{"compound": "AlB3As4", "space_group": "P-43m", "system": "-1.5% biaxial strain in the (001) plane", "method": "GFN1-xTB (tight binding)", "remark": "doubtful: the gap is so narrow that the bands may be crossed or inverted", "theoretical Eg [eV]": 0.14}
{"compound": "Se", "space_group": "P3121", "observed": "hole mass 1.4 m_e (trigonal, density-of-states)", "method": "PBEsol+D4", "remark": "doubtful: the gap is so narrow that the bands may be inverted", "orientationally averaged effective hole mass (harmonic average) [m0]": 0.125}
{"compound": "MnHfO3 (manganese hafnium oxide)", "space_group": "R-3", "method": "PBEsol", "theoretical direct gap Eg,dir [eV]": 2.310}
{"compound": "HfZr5Au2Ag", "space_group": "Fmm2", "method": "r2SCAN", "lattice constant a [Å]": 4.630, "unit cell dimension b [Å]": 13.86, "unit-cell edge length c [Å]": 11.79, "mass per unit volume [g/cc]": 9.975, "average nearest-neighbor distance ⟨dNN⟩ [Å]": 2.961, "smallest first-neighbour distance of silver [Å]": 2.962}
{"compound": "In3GaSe2S2", "space_group": "R3m", "system": "+3% biaxial strain in the (0001) plane, other dimensions held", "method": "PBE+D3(BJ)", "average nearest-neighbor distance ⟨dNN⟩ [Å]": 2.587, "smallest first-neighbour distance of gallium [Å]": 2.480, "first-shell Ga bond distance (max.) [Å]": 2.643}
{"compound": "Sc6InAlN8 (scandium indium aluminum nitride)", "space_group": "P-42m", "method": "PBEsol", "orientationally averaged effective hole mass (harmonic average) [m0]": 2.972}
{"compound": "PbSe2O5", "space_group": "P21/c", "system": "-1% uniaxial strain along [010]", "method": "PBEsol", "orientationally averaged effective hole mass (harmonic average) [m0]": 1.462, "ΔE vs. the undeformed cell [meV per atom]": 0.492, "σ_uniaxial (tensile > 0) [GPa]": -0.755}
{"compound": "BiScSb2Se6", "system": "2D sheet", "method": "PBEsol", "remark": "doubtful", "ionization energy [eV]": 5.81}
{"compound": "AgZn intermetallic", "space_group": "P4/mmm", "system": "sheared by +1.5% between the [110] and [001] axes", "method": "LDA+SOC", "density of electronic states g(E) within roughly 0.2 eV on either side of the Fermi level [states/eV per atom]": 0.241, "average Fermi velocity [10⁵ m/s]": 14.33}
{"compound": "SnGe2SiO8", "space_group": "P3", "system": "external pressure of 15 GPa", "method": "HSE06@PBE", "theoretical Eg [eV]": 5.04}
{"compound": "Al2PAs", "space_group": "R3m", "method": "GFN1-xTB (tight binding)", "c44 [GPa]": 27.87, "VRH Poisson's ratio": 0.294, "Vickers hardness (empirical model) [GPa]": 4.938, "vL (polycrystal) [km/s]": 6.022, "vt (polycrystal) [km/s]": 3.255, "elastic-constant Debye temperature TD [K]": 388.9}
{"compound": "tetragonal zirconium dioxide", "system": "sheared by +3% between the [001] and [100] axes", "observed": "unstrained ZrO2 (tetragonal, P42/nmc): band gap 5.8 eV", "method": "HSE06@PBE", "theoretical Eg [eV]": 6.07}
{"compound": "boron antimonide", "system": "2D sheet", "method": "PBE", "E_vac − E_CBM [eV]": 4.27}
{"compound": "rock-salt CdTe", "space_group": "Fm-3m", "system": "-1.5% uniaxial strain along [110]", "observed": "unstrained CdTe (F-43m): density 5.86 g/cm³ (300 K)", "method": "r2SCAN", "mass per unit volume [g/cc]": 7.112, "average nearest-neighbor distance ⟨dNN⟩ [Å]": 3.030, "smallest first-neighbour distance of cadmium [Å]": 3.030, "first-shell Cd bond distance (max.) [Å]": 3.052, "mean transverse normal strain [%]": 0.509}
{"compound": "B20 iron monosilicide", "system": "uniaxial strain ∥ [001]: +1.6%", "observed": "unstrained FeSi (cubic FeSi (B20), P213): smallest direct gap 0.07 eV (single crystal, 7 K, spectroscopic ellipsometry)", "method": "GW (G0W0@PBEsol)", "remark": "doubtful: the step to a band edge, which was taken from another method's bands, may not hold here", "theoretical direct gap Eg,dir [eV]": 0.164}
{"compound": "SiGe", "space_group": "Imm2", "method": "LDA", "volume per atom [Å³/atom]": 20.6}